DFT results

Compound & Space group & System & expt. & Theory & Remark & Highest optical phonon frequency at Γ [1/cm] \\
\hline
LiGaAsCl & I212121 & at 6 GPa & - & DFT (PBE) & without LO-TO splitting & 442 \\
HgAs2O6 & #162 & - & - & RPBE & without LO-TO splitting & 658 \\
ordered BaS0.5Te0.5 & #166 & (0001) biaxial strain, ε = -0.75% & - & DFT (PBEsol) & without LO-TO splitting & 173 \\
Cs2CuAlBr6 & Fm-3m & - & - & DFT (r2SCAN) & without LO-TO splitting & 244 \\
PbSb2O6-type calcium metaantimonate & #162 & - & - & DFT (r2SCAN) & without LO-TO splitting & 665 \\
zinc blende gallium nitride & - & at a pressure of 3 GPa & GaN (F-43m) at ambient pressure: highest zone-centre phonon 552 cm⁻¹ & DFT (PBE) & without LO-TO splitting & 526 \\
MoAg & R-3m & - & - & MACE-MPA-0 (machine-learned potential) & without LO-TO splitting & 157 \\
NiPd & #194 & - & - & DFT (PBE) & without LO-TO splitting & 246 \\
cubic barium stannate & #221 & -1.5% uniaxial strain parallel to [110] & BaSnO3 (cubic perovskite, Pm-3m): highest zone-centre phonon 723 cm⁻¹ (single crystal, LO3 mode, flux-grown, far-IR spectroscopy) & rigid-ion Morse (force field) & without LO-TO splitting & 692 \\
Ba2NbSnO6 & P4/mmm & - & - & MACE-MPA-0 (machine-learned potential) & without LO-TO splitting & 497 \\
HfNiSi2 & #51 & - & - & PET-OMat-S (machine-learned potential) & without LO-TO splitting & 405 \\
ordered Mo0.5W0.5STe & #187 & (0001) biaxial strain, ε = -1.5% & - & PBE+D3(BJ) & without LO-TO splitting & 412 \\
Mg4As2Te & #187 & - & - & PET-OMat-S (machine-learned potential) & without LO-TO splitting & 412 \\
Nb2RuFe & #123 & - & - & MACE-MPA-0 (machine-learned potential) & without LO-TO splitting & 224 \\
CoPtAl2 & #225 & - & - & EAM (force field) & without LO-TO splitting & 261 \\
AlGa2As3 & #156 & - & - & DFT (PBEsol) & without LO-TO splitting & 363 \\
tantalum arsenide & #109 & (110) biaxial strain, ε = -3% & unstrained TaAs (non-centrosymmetric body-centred tetragonal, I41md): highest zone-centre phonon 260.9 cm⁻¹ (single crystal, 300 K, polarized Raman scattering) & PET-OMat-S (machine-learned potential) & without LO-TO splitting & 298 \\
Co4HfTiSi4 & Cmmm & - & - & PET-OMat-S (machine-learned potential) & without LO-TO splitting & 517 \\
cadmium silicon arsenide & #39 & - & - & PET-OMAD-S (machine-learned potential) & without LO-TO splitting & 395 \\
ordered Ge0.25Si0.75 & #42 & -1.5% uniaxial strain parallel to [001] & Ge0.25Si0.75 (diamond-type random alloy, Fd-3m): highest zone-centre phonon 502 cm⁻¹ (film, 300 K, Raman scattering) & DFT (PBE) & without LO-TO splitting & 494 \\
3R-molybdenum disulfide & - & at a pressure of 2 GPa & MoS2 (P63/mmc) at ambient pressure: highest zone-centre phonon 470 cm⁻¹ (300 K, infrared reflectivity) & PET-OMat-S+D3(BJ) (machine-learned potential) & without LO-TO splitting & 454 \\
MnFeCo3Ni3 & P-4m2 & - & - & PET-OMat-S (machine-learned potential) & without LO-TO splitting & 281 \\
3C-SiC & F-43m & - & highest zone-centre phonon 797.5 cm⁻¹ (3C (zinc blende), 292 K, FTIR reflectance) & non-SCC DFTB (tight binding) & without LO-TO splitting & 751 \\
Cd2AsCl & P3m1 & +2% uniaxial strain along [0001] & - & DFT (PBEsol) & without LO-TO splitting & 216 \\
zinc selenide & - & - & highest zone-centre phonon 205 cm⁻¹ (zinc blende, powder, 300 K, Raman scattering) & DFT (PBE) & without LO-TO splitting & 195 \\
Sc3InAl3N7 & #107 & - & - & PET-OMat-S+D3(BJ) (machine-learned potential) & without LO-TO splitting & 823 \\
SnSi11 & #8 & - & - & GFN1-xTB (tight binding) & without LO-TO splitting & 470 \\
HfTaNiSi2 & #119 & - & - & SevenNet-l3i5 (machine-learned potential) & without LO-TO splitting & 504 \\
TlKPb2I6 & P4/mmm & on the lattice of CsKPb2I6 & - & MACE-MPA-0 (machine-learned potential) & without LO-TO splitting & 124 \\
LiZn5O3F5 & #160 & - & - & SevenNet-0 (machine-learned potential) & without LO-TO splitting & 606 \\
ordered Ta0.25Nb0.75N & #25 & - & - & DFT (PBE) & without LO-TO splitting & 575 \\
gallium phosphide & - & - & highest zone-centre phonon 365 cm⁻¹ (zincblende, quoted experimental phonon frequency) & GFN1-xTB (tight binding) & without LO-TO splitting & 300 \\